Calculated properties

[r2SCAN meta-GGA] Ca₂PdZn [P4/mmm]: calculated bandgap energy = 0.00 eV
[r2SCAN meta-GGA] AgAsS₂ [Cc]: electron mass 13° off the ab-plane normal = 0.55 m0, electron effective mass at 13° from the a axis = 0.68 m0, electron effective mass along b = 0.83 m0
[r2SCAN shifted to the HSE06 gap] HfZrGe₂O₈ [I4̄m2]: refractive index perpendicular to the c axis at 589 nm = 1.94, c-axis refractive index at 589 nm = 2.02
[r2SCAN meta-GGA] DyPdIn [P6̄2m]: bare plasma frequency ωpl = 3.77 eV, root-mean-square Fermi velocity = 3.68 ×10⁵ m/s, ρ0 × λ = 16.0 ×10⁻¹⁶ Ω m², lowest free-carrier plasma energy = 2.92 eV, maximum plasma frequency = 5.05 eV, ρλ product along the best axis = 9.63 ×10⁻¹⁶ Ω m²
[r2SCAN meta-GGA] Ag3GeS4 [I-42m] (remark: metallic, and in good metals electrons carry most of the heat): Wiedemann–Franz electronic thermal conductivity at room temperature = 4.1 W/(m·K), ratio of bulk modulus to shear modulus = 4.62, longitudinal wave velocity = 4.07 km s⁻¹, vt = 1.67 km s⁻¹, Debye velocity = 1.89 km s⁻¹, θD = 199 K, κph,min = 0.52 W/(m·K)
[r2SCAN+U] KNiPO₄ [R3̄]: average volume per atom = 13.5 Å³/atom [measured: KNiPO4 (Pna21): volume = 14.12 Å³/atom (diffraction)]
[r2SCAN meta-GGA] Hf₃CoPd₂Zn₃ [P6̄2m]: σ_abs/V for a small spherical nanoparticle in water at λ = 400–700 nm = 12 μm²/μm³, σ_abs/V for a small spherical nanoparticle in water at λ = 700–1350 nm = 3.8 μm²/μm³
[r2SCAN meta-GGA] BaWO₄ [I4₁/amd]: ab-plane effective electron mass = 1.1 m0, me* along c = 1.0 m0
[r2SCAN+U+rVV10] CsSrMn₂Br₈ [P3̄]: formation energy from the elements = -1.48 eV atom⁻¹
[r2SCAN meta-GGA] Ba₂Au₆ZnGa [R3̄m]: L* value = 80, CIELAB a* = -2, CIELAB b* (+ yellow, − blue) = -1, C* = 2
[r2SCAN meta-GGA] ScTi₂W [P4/mmm]: product of resistivity and electron mean free path along the least favourable axis = 17.0 ×10⁻¹⁶ Ω m², transport spin polarisation = 38 %
[r2SCAN+rVV10] Y₄PtTe₃ [Cmmm]: dip position in the reflection spectrum = 670 nm, reflectance at the dip minimum = 25 %
[r2SCAN+U] Sr₂Fe₂O₅ [Pbam]: electron effective mass along b = 5.2 m0, me* along c = 5.4 m0, me* along a = 7.4 m0
[r2SCAN+rVV10] FrLa₂CuS₄ [Cmcm]: electron band mass = 0.76 m0
[r2SCAN+rVV10 shifted to the HSE06 gap] ZrSnSe₃ [C2/m]: calculated E_onset − Eg = 0.08 eV, E_onset (direct absorption, α = 10/μm) = 2.00 eV, optical absorption coefficient for vertical transitions at a wavelength of 589 nm = 18 per μm, ideal solar conversion efficiency of a 0.5 micron thick PV cell without phonon-assisted absorption = 29.8 %
[r2SCAN+rVV10] KTl₂CdBr₅ [Cmc2₁]: energy above hull (E_hull) = 78 meV/atom, cohesive energy Ec = 2.75 eV atom⁻¹, mass per unit volume = 5.21 g/cc, DFT+SOC formation energy = -1.110 eV atom⁻¹